Computed values

DFT (r2SCAN) run on ThFe2P2 [P4/nmm], no spin finished: volume per atom = 14.6 Å³ per atom
r2SCAN+U+rVV10 run on WNF3 [Imm2, no. 44] finished: volume per atom = 13.0 Å³ per atom
DFT (r2SCAN) run on Tb(OH)3 (terbium hydroxide) [P6_3/m, no. 176] finished: volume per atom = 12.7 Å³ per atom
DFT (r2SCAN) run on CsSbBr6 [F-43m, no. 216] finished: volume per atom = 40.8 Å³ per atom
DFT (r2SCAN) run on TiVO2 [R-3m, no. 166], no spin finished: volume per atom = 9.3 Å³ per atom
r2SCANh run on Ba3CdON2 [P4/mmm] finished: volume per atom = 23.1 Å³ per atom
DFT (PBE) run on Ce3TiP5 [P63/mcm] finished: volume per atom = 19.4 Å³ per atom
DFT (r2SCAN) run on Li3Co2Ge2 [R-3m] finished: volume per atom = 12.8 Å³ per atom
r2SCAN+U run on SrFe2O4 [Pmna, no. 53] finished: volume per atom = 14.2 Å³ per atom; vs observed: SrFe2O4 (P21/c): volume 14.32 Å³/atom (diffraction)
DFT (r2SCAN) run on CsTiVF6 [F-43m] finished: volume per atom = 15.6 Å³ per atom
DFT (r2SCAN) run on K2ZrSiO5 [Pnma, no. 62] finished: volume per atom = 13.9 Å³ per atom
HSEsol run on Fr2TlScCl6 [Fm-3m, no. 225] finished: volume per atom = 33.3 Å³ per atom
r2SCAN+D4 run on (C3H7N2S3)(SCN) [P1] finished: volume per atom = 13.9 Å³ per atom
HSEsol run on CaAg4SnTe4 [P4mm, no. 99] finished: volume per atom = 25.6 Å³ per atom
r2SCAN+U run on Cs3Co2F10 [Pm, no. 6] finished: volume per atom = 23.1 Å³ per atom
DFT (PBE) run on HfO2 [P-3m1] finished: volume per atom = 17.5 Å³ per atom; vs observed: HfO2 (P21/c): volume 11.53 Å³/atom (diffraction)
DFT (r2SCAN) run on Ra2PbMoO6 [I4/m, no. 87] finished: volume per atom = 16.6 Å³ per atom
DFT (r2SCAN) run on Ti2B2C [R-3m, no. 166] finished: volume per atom = 9.2 Å³ per atom
DFT (PBE) run on Cs2BaEuCl6 [Cmc2_1, no. 36] finished: volume per atom = 41.0 Å³ per atom
DFT (r2SCAN) run on Mg3Ni2Al [Fd-3m, no. 227] finished: volume per atom = 15.6 Å³ per atom
DFT (PBE) run on SrPdSn [Pnma, no. 62] finished: volume per atom = 25.3 Å³ per atom
DFT (r2SCAN) run on YCuZnAs2 [P3m1, no. 156] finished: volume per atom = 19.5 Å³ per atom
optB86b-vdW run on KCuSe [P6_3/mmc, no. 194] finished: volume per atom = 24.0 Å³ per atom; vs observed: volume 24.06 Å³/atom (diffraction)
DFT (r2SCAN) run on Na2BaW2O8 [R-3, no. 148] finished: volume per atom = 15.2 Å³ per atom
r2SCANh run on NaCaP [F-43m] finished: volume per atom = 25.7 Å³ per atom
DFT (PBE) run on K10O(O2)4 [C2/m] finished: volume per atom = 20.4 Å³ per atom
DFT (r2SCAN) run on ZnPdO3 [R-3] finished: volume per atom = 10.6 Å³ per atom
DFT (r2SCAN) run on Ca2LuCu4 [R-3m, no. 166] finished: volume per atom = 22.6 Å³ per atom
DFT (r2SCAN) run on LaPt2B2 [Fddd, no. 70] finished: volume per atom = 16.0 Å³ per atom
HSE06+D3 run on PtBr2 (platinum(II) bromide) [C2/m, no. 12] finished: volume per atom = 26.5 Å³ per atom
r2SCAN+U run on Co3V2O8 (cobalt orthovanadate) [R-3m, no. 166] finished: volume per atom = 11.0 Å³ per atom; vs observed: Co3V2O8 (Cmce): volume 11.07 Å³/atom (diffraction)
r2SCANh run on Sr2BiFeO6 [P2_1/c, no. 14] finished: volume per atom = 13.1 Å³ per atom